Simulation summary

## BaY2O4 (Fd-3m, no. 227), +0.75% biaxial strain in the (110) plane
DFT (r2SCAN) results
min. optical phonon freq. at Γ (imag. as negative): 108.8 cm^-1
lattice thermal conductivity (κ_xx + κ_yy + κ_zz)/3 at room temperature: 8.537 W/(m·K)
average κ_L at room temperature (isotopically pure): 8.554 W/(m·K)
measured: unstrained BaY2O4 (Pnma): thermal conductivity = 3.9 W/(m K) (polycrystal, 88% dense, 298 K, laser flash with Neumann-Kopp heat capacity)

## Rb2NaInI3Cl (Pm, no. 6)
evGW0@r²SCAN results
computed electronic band gap: 4.8 eV

## CdGaAlSSe3 (P1, no. 1)
DFT (r2SCAN) results
remark: doubtful: two programs disagree under PBEsol
hole eff. mass (directional harmonic avg.): 0.591 mₑ

## Cs3RbTe2 (P-4m2, no. 115)
PET-OMAD-S (machine-learned potential) results
bulk elastic modulus: 11 GPa

## Ag2CuSbS4 (I-42m)
DFT (PBEsol) results
remark: without LO-TO splitting
highest Γ-point phonon frequency: 310 cm^-1

## Ir2CuAl (P4mm, no. 99)
MS-B86bl results
V/N: 13 Å³/atom

## HfNb4 (C2/m)
DFT (r2SCAN) results
V/N: 19 Å³/atom

## CsAgS (P6_3/mmc, no. 194)
PET-OMAD-S (machine-learned potential) results
min. optical phonon freq. at Γ (imag. as negative): 48.38 cm^-1

## Rb2CdF4 (I4/mmm, no. 139)
DFT (PBEsol) results
min. optical phonon freq. at Γ (imag. as negative): 45.72 cm^-1

## Ti3Mo2Co (P4/mmm, no. 123)
mBEEF results
magnetization M: 0.0 Bohr magnetons per atom

## NbMo3 (P4/mmm, no. 123)
DFT (r2SCAN) results
formation enthalpy: -0.1 eV atom⁻¹

## ZnAl4Sb4S (R3m, no. 160), +3.38% shear strain between [0001] and [1-100]
DFT-LDA results
computed electronic band gap: 0.3 eV